## ordered Sc0.5Al0.5N [R3m], ε_[1-100] = -1.6%, uniaxial
LDA results
computed band gap Eg: 2.9 eV

## α-Li2O, at 4 gigapascals
PBEsol results
lowest zone-center optical phonon frequency (negative if imaginary): 487.9 1/cm
orientation-averaged phonon thermal conductivity at room temperature: 29.13 W/m·K
isotopically pure lattice thermal conductivity κ_pure at room temperature, averaged over x, y and z: 30.43 W/m·K

## CsCl-type TiOs
rev-vdW-DF2 results
volume: 15 A^3/atom
lab value: volume = 14.47 Å³/atom (diffraction)

## dolomite-type SrB2SnO6 [R-3]
PBEsol results
computed minimum direct energy gap: 4.305 eV

## ordered Sn0.5Si0.5O2 [I-4]
r²SCAN results
volume: 18 A^3/atom

## K2Li2TeS [Imma]
PBEsol results
CBM effective mass: 0.28 m_e

## B3 ZnO
SCAN results
volume: 12 A^3/atom
lab value: ZnO (P63mc): volume = 11.90 Å³/atom (293 K, diffraction)

## ordered Sn0.5Ge0.25Si0.25 [P-4m2], ε_[001] = +1%, uniaxial
B3LYP results
computed band gap Eg: 1.0 eV

## cubic BAs [F-43m], biaxially strained by +1.6% in the (111) plane
PBE0 results
computed minimum direct energy gap: 4.626 eV
lab value: unstrained BAs (F-43m): smallest direct gap = 4.12 eV (298 K, ellipsometry)

## hcp Cd [P63/mmc], -0.8% uniaxial strain along [0001]
PBEsol results
remark: doubtful; without LO-TO splitting
highest optical phonon frequency at Γ: 97 1/cm

## ordered Ga0.25Sc0.75N [R-3m]
PBEsol results
remark: without LO-TO splitting
highest optical phonon frequency at Γ: 660 1/cm

## HfRh3 [Pm-3m]
SCAN results
volume: 15 A^3/atom
lab value: volume = 14.96 Å³/atom (diffraction)

## MgAl7 [P-6m2]
PBEsol results
calculated density: 2.622 g cm⁻³
average nearest-neighbor distance: 2.847 Å
a: 5.777 Å
unit-cell edge length c: 4.671 Å
avg. distance from Mg to its 12 NNs: 2.892 Å
avg. distance from Al to its 12 NNs: 2.878 Å

## ZrTaB2 [P4/mmm]
MACE-MPA-0 (machine-learned potential) results
bulk modulus: 223 GPa

## 2H-SiC, biaxially strained by +0.5% in the (10-10) plane
GFN1-xTB (tight binding) results
E_strain: 0.801 meV/atom
average in-plane stress (tensile positive): 2.265 GPa

## hcp Ag
PBEsol results
c13: 80.76 GPa
c33: 195.7 GPa
c44: 31.23 GPa
polycrystalline Poisson's ratio ν (Hill average): 0.362
polycrystalline longitudinal elastic wave velocity vl: 3.910 km/s
polycrystalline shear wave velocity: 1.818 km/s
lab value: Ag (Fm-3m): transverse speed of sound = 1.59 km/s (polycrystal, 293 K); Ag (cubic, Fm-3m): longitudinal speed of sound = 3.77 km/s (0 K); Ag (phase not stated): Poisson's ratio = 0.37 (drawn, annealed)